Calculations on ScPdP (F-43m, no. 216) with r2SCANh yield a theoretical minimum direct band gap of 1.567 eV.

With HSE12s, we obtain for SnSi3 (R-3m) (+3% biaxial strain in the (0001) plane) a theoretical minimum direct band gap of 0.525 eV, an energy relative to the unstrained structure of 22.85 meV per atom and a mean in-plane stress (negative in compression) of 4.964 GPa.

With hybrid DFT (HSE06), we obtain for InAl2P2Sb (Cm, no. 8) (+2.4% [100] uniaxial strain, lateral dimensions fixed) a theoretical minimum direct band gap of 1.685 eV.

Calculations on Tl2MgSiS4 (I-42m, no. 121) (at the lattice parameters of K2MgSiS4) with hybrid DFT (HSE06) yield a theoretical minimum direct band gap of 1.524 eV.

With revTPSS, we obtain for MgBeGe2P4 (I-4) a theoretical minimum direct band gap of 1.362 eV.

With DFT (r2SCAN), we obtain for BaSe2S (P-42_1m, no. 113) a theoretical minimum direct band gap of 1.373 eV.

With hybrid DFT (HSE06), we obtain for ordered Mg0.2Cd0.8S (I-4m2, no. 119) a theoretical minimum direct band gap of 2.476 eV.

With hybrid DFT (HSE06), we obtain for BeCd2STe2 (P63mc) (on the lattice of BeZn2STe2) a theoretical minimum direct band gap of 1.444 eV.

With DFT (PBEsol), we obtain for lithium aluminum diselenide (LiAlSe2) (I-42d, no. 122) (at the lattice parameters of LiAlS2) a theoretical minimum direct band gap of 2.403 eV. When unstrained LiAlSe2 (Pna21) is measured, the band gap is 3.6 eV (powder, optical band gap).

With hybrid DFT (HSE06), we obtain for BeZnGe2N4 (I-4, no. 82) (P = 3 GPa) a theoretical minimum direct band gap of 3.921 eV.

With hybrid DFT (HSE06), we obtain for SrSeO4 (I41/a) (-1.5% biaxial strain in the (001) plane) a theoretical minimum direct band gap of 6.005 eV.

With DD-RSH-CAM, we obtain for defect chalcopyrite CdAl2Te4 a theoretical minimum direct band gap of 2.702 eV.

With DFT (LDA), we obtain for gallium(III) antimonide (GaSb) ((111) in-plane biaxial strain of -1.2%) (remark: doubtful: the gap is so narrow that the bands may be crossed or inverted) a theoretical minimum direct band gap of 0.129 eV. Measurements on unstrained GaSb (F-43m) find a band gap of 0.8 eV (80 K, optical absorption edge).

Calculations on MgIn2GeN4 (I-42m, no. 121) (at the lattice parameters of MgIn2SnN4) with HSE12 yield a theoretical minimum direct band gap of 1.916 eV.

Calculations on HfSnSSe3 (P3m1, no. 156) (P = 4 GPa) with CAM-B3LYP yield a theoretical minimum direct band gap of 4.659 eV.

Calculations on PbCd3Se2Te2 (Cm, no. 8) (at the lattice parameters of PbGe3Se2Te2) with DFT (r2SCAN) (remark: doubtful: the gap is so narrow that the bands may be crossed or inverted) yield a theoretical minimum direct band gap of 0.611 eV.